DFT results

Task: estimate the DFT (PBE) result for AlMn₂NdSn [P4/nmm].
Answer: atomic volume 21.3 Å³ per atom

Task: estimate the MACE-MPA-0 (machine-learned potential) result for CGe₅Si₆ [P3m1] (at 4 GPa).
Answer: atomic volume 19.1 Å³ per atom

Task: estimate the DFT (PBEsol) result for CrN₂V [P4/mmm] (remark: doubtful).
Answer: atomic volume 8.5 Å³ per atom

Task: estimate the MACE-MPA-0 (machine-learned potential) result for Cd₃PSb [P3m1] (at 2 GPa).
Answer: atomic volume 24.0 Å³ per atom

Task: estimate the DFT (PBEsol) result for In₃Ru [P4₂/mnm] (+3.6% biaxial strain in the (001) plane).
Answer: atomic volume 22.5 Å³ per atom

Q: What does PET-OMat-S (machine-learned potential) give for BiInNi₂ [Pmn2₁] (+3.6% uniaxial strain along [010])?
A: The atomic volume is 17.9 Å³ per atom.

Task: estimate the SCAN result for fluorite-type CoSi₂ (at 6 GPa).
Answer: atomic volume 12.1 Å³ per atom
Experiment gives CoSi2 (Fm-3m) at ambient pressure a volume of 12.87 Å³/atom (diffraction).

Q: What does r2SCAN meta-GGA give for Ag3VO4 [C2/c] (+1.5% biaxial strain in the (001) plane)?
A: The atomic volume is 14.7 Å³ per atom.
In experiments on unstrained Ag3VO4 (C2/c), the volume is 14.58 Å³/atom (100 K, diffraction).

Task: estimate the DFT (PBE) result for Cu3Au-type Pt₃Sn (at 2 GPa).
Answer: atomic volume 16.6 Å³ per atom
When Pt3Sn (Pm-3m) at ambient pressure is measured, the volume is 16.00 Å³/atom (diffraction).

Q: What does DFT (PBE) give for ordered Si₀.₅Ge₂.₅N₄ [Pm] (+2% biaxial strain in the (001) plane)?
A: The atomic volume is 12.8 Å³ per atom.

Q: What does PET-MAD-S 1.6+D3(BJ) (machine-learned potential) give for Hf3ZrS6Se2 [Pm] (+4.5% biaxial strain in the (001) plane)?
A: The atomic volume is 24.6 Å³ per atom.

Q: What does DFT (PBEsol) give for Zn2ScAl3O8 [R-3m] (+1.6% biaxial strain in the (0001) plane)?
A: The atomic volume is 10.3 Å³ per atom.